DFT results

Calculations on Bi substituting for Se in PbSe2 in I4/mcm (1 in 16) with r2SCAN yield a lattice constant a of 6.490 Å, a lattice constant c of 7.925 Å, a mean distance from the doped site to its nearest neighbour of 2.684 Å and a change in volume per atom of 1.954 %. With r2SCAN+D3(BJ), we obtain for a P_S center in LuSBr in Pmmn, #59 (1/8 substitution) a lattice constant a of 3.963 Å, a lattice constant b of 5.293 Å, a lattice constant c of 7.916 Å, a mean distance from the doped site to its 4 nearest neighbours of 2.721 Å and a change in volume per atom of -0.062 %. With r2SCAN, we obtain for the Co-Ni-Ga compound Co2NiGa3 in P4/mmm, #123 a lattice constant a of 2.773 Å and a lattice constant c of 9.103 Å. With r2SCAN, we obtain for Ba8CuPt15 in R-3m a lattice constant a of 11.32 Å and a lattice constant c of 13.75 Å. With r2SCAN, we obtain for Al substituting for Ge in CoNi3GeSi3 in R3 (1 in 4) a lattice constant a of 6.307 Å, a lattice constant c of 7.822 Å, a mean distance from the doped site to its 13 nearest neighbours of 2.574 Å and a change in volume per atom of -0.488 %. With r2SCAN, we obtain for a Si_As center in chalcopyrite ZnSnAs2 (1/16 substitution) a lattice constant a of 5.844 Å, a lattice constant c of 11.80 Å, a mean distance from the doped site to its 4 nearest neighbours of 2.486 Å and a change in volume per atom of -0.388 %. Calculations on an As_S center (site 3 of 5) in NaPS3 in P21/m, #11 (1/24 substitution) with HSE06 yield a lattice constant a of 6.895 Å, a lattice constant b of 8.174 Å, a lattice constant c of 9.114 Å, a mean distance from the doped site to its nearest neighbour of 2.191 Å and a change in volume per atom of 1.566 %. With r2SCAN, we obtain for the iridium gallium germanide IrGaGe2 in Cmcm, #63 a lattice constant a of 3.922 Å, a lattice constant b of 8.567 Å, a lattice constant c of 7.866 Å, a density of 10.23 g/cm³, a mean distance to the nearest neighbour of 2.503 Å and a shortest distance between two atoms of 2.490 Å. With PBEsol, we obtain for SnSiO4 in C2221, #20 a lattice constant a of 7.208 Å, a lattice constant b of 7.237 Å, a lattice constant c of 7.474 Å, a density of 3.591 g/cm³, a mean distance to the nearest neighbour of 1.688 Å and a mean distance from Si to its 4 nearest neighbours of 1.637 Å. With r2SCAN, we obtain for the Pt-Cu-Al compound PtCuAl6 in Pmmm, #47 (remark: doubtful: the k-mesh, or the interpolation on it, may be too coarse) a lattice constant a of 2.777 Å and a lattice constant b of 5.621 Å. Calculations on Pb substituting for Y (site 2 of 2) in Gd3YO6 in R-3 (1 in 4) with PBEsol yield a lattice constant a of 9.678 Å, a lattice constant c of 11.37 Å, a mean distance from the doped site to its 6 nearest neighbours of 2.356 Å and a change in volume per atom of 0.820 %. With HSE06, we obtain for Ca2SnTe3 in P-3m1 a lattice constant a of 4.513 Å, a lattice constant c of 11.12 Å, a density of 4.926 g/cm³, a mean distance to the nearest neighbour of 3.195 Å and a shortest distance between two atoms of 3.189 Å. With r2SCAN, we obtain for the Ti-Co compound Ti5Co3 in P63/mcm, #193 a lattice constant a of 7.221 Å and a lattice constant c of 4.966 Å. With r2SCAN, we obtain for the hafnium niobium molybdenum nitride HfNbMo2N4 in P3m1, #156 a lattice constant a of 2.970 Å and a lattice constant c of 11.06 Å. With r2SCAN, we obtain for a Ni_Al center in MoSi2-type Au2Al (1/9 substitution) a lattice constant a of 3.276 Å, a lattice constant c of 9.069 Å, a mean distance from the doped site to its 14 nearest neighbours of 2.908 Å and a change in volume per atom of -0.942 %. Calculations on the Ni-Cu compound NiCu5 in C2/m, #12 with r2SCAN yield a lattice constant a of 8.341 Å, a lattice constant b of 2.523 Å, a lattice constant c of 7.095 Å, a density of 9.249 g/cm³, a mean distance to the nearest neighbour of 2.500 Å and a β of the conventional cell of 115.1 °. Calculations on a Ge_C center in magnesium rhodium carbide Mg2Rh6C in Fm-3m, #225 (1/4 substitution) with r2SCAN yield a lattice constant a of 7.976 Å, a mean distance from the doped site to its 6 nearest neighbours of 2.290 Å and a change in volume per atom of 4.451 %. Calculations on the bismuth indium oxide BiInO3 in Pna21, #33 with r2SCAN yield a lattice constant a of 5.978 Å, a lattice constant b of 5.638 Å, a lattice constant c of 8.416 Å, a density of 8.707 g/cm³, a mean distance to the nearest neighbour of 2.163 Å and a mean distance from In to its 6 nearest neighbours of 2.194 Å. Experiment gives it a = 5.955, b = 5.602, c = 8.386 Å (diffraction, on the paper's own axes). With HSE06, we obtain for K2H6PbO6 in R-3, #148 a lattice constant a of 6.830 Å and a lattice constant c of 12.46 Å. When it is measured, a = 6.621, c = 12.975 Å (diffraction). With r2SCAN, we obtain for Co substituting for Al in Sc6Al2CN in I4/mmm (1 in 6) a lattice constant a of 6.292 Å, a lattice constant c of 8.902 Å, a mean distance from the doped site to its 12 nearest neighbours of 3.110 Å and a change in volume per atom of -0.124 %. Calculations on a Ti_V center in Hf-V-Ga compound HfVGa in Imma, #74 (1/12 substitution) with r2SCAN yield a lattice constant a of 5.003 Å, a lattice constant b of 5.275 Å, a lattice constant c of 7.504 Å, a mean distance from the doped site to its 6 nearest neighbours of 2.616 Å and a change in volume per atom of 0.624 %. With r2SCAN, we obtain for a Sc_V center in B2 VRu (1/16 substitution) a lattice constant a of 2.999 Å, a mean distance from the doped site to its 8 nearest neighbours of 2.668 Å and a change in volume per atom of 1.238 %. Calculations on Pd13Au3 in Amm2 with r2SCAN yield a lattice constant a of 7.868 Å, a lattice constant b of 7.915 Å and a lattice constant c of 7.922 Å. With r2SCAN, we obtain for a Bi_P center in yttrium cobalt phosphide YCo2P2 in P-3m1, #164 (1/12 substitution) a lattice constant a of 3.765 Å, a lattice constant c of 6.413 Å, a mean distance from the doped site to its 4 nearest neighbours of 2.506 Å and a change in volume per atom of 3.643 %.